First-principles data

Br3 F1 Na1 Sb1 [P-1] by HSE06, on the structure from r2SCAN => optical dielectric constant ε∞ calculated with HSE06 3.62
Ge1 K2 S4 Zn1 [I-4] by r2SCAN (remark: without LO-TO splitting) => highest optical phonon frequency at Γ 387 cm-1
elpasolite Cs2NaInBr6 by r2SCAN+rVV10 => mass density 4.35 g/cm^3, ΔE vs. competing phases 2 meV per atom, atomisation energy per atom 3.07 eV/atom
C1 Cd1 Sc3 [Pm-3m] by r2SCAN => transparency bandwidth above the lowest plasmon energy 0.00 eV, spectral bandwidth of optical hyperbolicity 0.00 eV, CIE 1976 lightness (L*) 77, minimum principal-axis plasma energy ħω_p,min 2.48 eV, −ε1/ε2 at 633 nm 0.00
NaReO2F4 [P-421m] by an independent-particle absorption spectrum (r2SCAN+rVV10, shifted to HSE06's gap) => birefringence (λ = 589 nm) 0.025, refractive index at a wavelength of 589 nm 1.75, calculated optical absorption edge minus bandgap 0.00 eV
CsSnBr2Cl [P21/c] by r2SCAN+rVV10 => cell volume per atom 36.3 Å3/atom
As1 Bi1 Se3 [R3m] by r2SCAN+rVV10 => magnetization M 0.00 Bohr magnetons per atom
H7 La1 Sr2 [Immm] by r2SCAN+rVV10 => magnetization M 0.00 Bohr magnetons per atom
BaAl4O7 [Pnma] by r2SCAN+rVV10 => E_f -3.32 eV/atom
thallium tellurite (Tl2TeO3) [P3] by HSE06 => E_f -0.81 eV/atom
Nd1 Si2 Tc4 [Cmmm] by r2SCAN (remark: 4f moments left out) => magnetization M 0.00 Bohr magnetons per atom
Cl2 Hg3 Te2 [I213] by DD-r2SCANH with spin-orbit coupling => calculated energy band gap 2.93 eV; vs lab value: band gap = 2.6 eV
Al1 Si2 Sr2 [I4/mmm] by PBEsol => mass density 3.08 g/cm^3, total density of states (TDOS) at EF 0.54 per eV per atom
Ti2Nb3Tc [P4/mmm] by r2SCAN => magnetization M 0.00 Bohr magnetons per atom
MgIn2Se4 [I-4] by r2SCAN+rVV10 => calculated minimum direct band gap 1.85 eV
Ba1 H1 I1 S1 [P63mc] by r2SCAN+rVV10 => magnetization M 0.00 Bohr magnetons per atom